DFT (PBEsol) run on Al3As2Sb (P3m1), -0.75% uniaxial strain along [0001] finished: lattice constant a = 4.138 Å, lattice constant c = 10.06 Å, density = 3.924 g/cm³, mean distance to the nearest neighbour = 2.486 Å, shortest distance from As to its first shell of neighbours = 2.453 Å, longest distance from As to its first shell of neighbours = 2.504 Å
PW91 run on thortveitite-type manganese pyrovanadate, (100)-plane biaxial strain: +3% finished: largest spin moment on one atom = 4.170 μB; vs measured: unstrained Mn2V2O7 (alpha, triclinic, P-1): ordered moment = 5.19 μB (single crystal, for Mn, 4 K, single-crystal neutron diffraction refinement)
MACE-MPA-0 (machine-learned potential) run on Ba3ZrSn2O9 (P4/mmm) finished: bulk modulus = 137 GPa
DFT (PBE) run on NiPt6Si (P4/mmm) finished: density of states within about 0.4 eV of the Fermi level = 1.108 states/eV per atom
PBE0@PBE run on ordered W0.75Mo0.25S0.25Se1.75 (P3m1) finished: calculated band gap = 1.94 eV
DFT (r2SCAN) run on Al2NP (P3m1), (0001)-plane biaxial strain: +1% finished: lattice constant a = 3.498 Å, lattice constant c = 5.726 Å, density = 2.708 g/cm³, mean distance to the nearest neighbour = 2.028 Å, shortest distance from N to its first shell of neighbours = 1.892 Å, longest distance from N to its first shell of neighbours = 2.076 Å
rVV10 run on MoSeTe, two-dimensional (2D) nanosheet (remark: doubtful: it includes the strain energy of another functional's geometry) finished: formation energy = -0.06 eV per atom
DFT (PBEsol) run on CrPt2CoO4 (C2/m), (001)-plane biaxial strain: -1.5% finished: volume = 10.3 Å³ per atom
DFT (PBE) run on Ta2CuAl5 (P4/mmm) finished: formation energy = -0.20 eV per atom
DFT (LDA) run on Ti2Ta2Ru5Ni (P4mm) finished: density of states within about 0.2 eV of the Fermi level = 0.740 states/eV per atom
MACE-MPA-0 (machine-learned potential) run on Si5C4Ge (I-4m2), +1.5% uniaxial strain along [001] finished: energy relative to the unstrained cell = 1.538 meV/atom, uniaxial stress, positive in tension = 2.658 GPa
DFT (r2SCAN) run on ordered PbS0.6Te0.4 (I-4m2) finished: calculated smallest direct gap = 0.788 eV
DFT (PBE) run on diindium pentatelluride (I4/m) (remark: doubtful) finished: electron effective mass = 0.33 electron masses
rev-vdW-DF2 run on In4Se3S (P-3m1), P-3m1 order with 17% unlike pairs finished: formation energy = -0.51 eV per atom
DFT (PBEsol) run on InGaAl4P6 (C222), uniaxial strain ε = +1.5% along [010] (remark: doubtful) finished: electron effective mass = 0.36 electron masses
AM05 run on Sc2GaN3 (P-3m1), using the Sc2InN3 cell parameters finished: calculated band gap = 0.81 eV
DFT (PBE) run on CoNi4Si10 (C2/m) finished: density of states within about 0.4 eV of the Fermi level = 0.215 states/eV per atom
DFT (PBE) run on La2NiZnSb4 (P-4m2) finished: volume = 25.3 Å³ per atom
HSE06@PBE run on MoSSe, two-dimensional (2D) nanosheet (remark: doubtful) finished: ionization energy = 6.17 eV
DFT (LDA) run on zinc-blende GaN (F-43m) finished: volume = 11.1 Å³ per atom; vs measured: GaN (P63mc): volume = 11.52 Å³/atom (diffraction)
DFT (LDA) run on PdSe (P63/mmc) (remark: doubtful: it includes the strain energy of another functional's geometry) finished: energy relative to the P42/m structure = 11.24 meV/atom
DFT (PBE) run on ordered BaHf0.5Zr0.5O3 (Fm-3m) finished: volume = 15.0 Å³ per atom
DFT (PBEsol) run on ZrSnSi2O8 (Immm), (001)-plane biaxial strain: -3% finished: volume = 9.6 Å³ per atom
TPSS run on HfW2Si6 (C2/m) finished: density of states within about 0.2 eV of the Fermi level = 0.218 states/eV per atom
DFT (r2SCAN) run on HfZrTiN3 (P3m1), (0001)-plane biaxial strain: -0.8% finished: lattice constant a = 3.133 Å, lattice constant c = 15.48 Å, density = 9.075 g/cm³, mean distance to the nearest neighbour = 2.206 Å, shortest distance from N to its first shell of neighbours = 2.147 Å, longest distance from N to its first shell of neighbours = 2.302 Å
hybrid DFT (HSE06) run on As2SeS2, two-dimensional (2D) nanosheet finished: ionization energy = 6.34 eV
DFT (PBE) run on CdZn3Se4 (Pmm2), +2.4% biaxial strain in the (100) plane finished: hole mass (harmonic mean over directions) = 0.187 m_e, energy relative to the unstrained cell = 8.402 meV/atom, mean in-plane stress, positive in tension = 2.326 GPa
DFT (r2SCAN) run on face-centered cubic rhodium, under 2.5 GPa finished: volume = 13.8 Å³ per atom; vs measured: Rh (Fm-3m) at ambient pressure: volume = 13.75 Å³/atom (diffraction)
SevenNet-l3i5 (machine-learned potential) run on CoGa3 (P42/mnm), +2% uniaxial strain along [100], other dimensions held finished: energy relative to the unstrained cell = 2.786 meV/atom, uniaxial stress, positive in tension = 2.744 GPa
LAK run on ferrous chloride (P42/mnm) (remark: not the ground state) finished: density of states within about 0.2 eV of the Fermi level = 1.192 states/eV per atom, spin polarisation near the Fermi level = -100 %, largest spin moment on one atom = 3.662 μB; vs measured: FeCl2 (hexagonal, R-3m): ordered moment = 4.4 μB (for Fe, neutron diffraction)
MACE-MPA-0 (machine-learned potential) run on w-aluminum nitride, ε_biax = -1.5% in the (0001) plane, all other strains zero finished: energy relative to the unstrained cell = 7.642 meV/atom, mean in-plane stress, positive in tension = -7.908 GPa
GLLB-SC run on indium monotelluride, two-dimensional (2D) nanosheet, biaxial strain ε_∥ = +2% finished: calculated band gap = 1.82 eV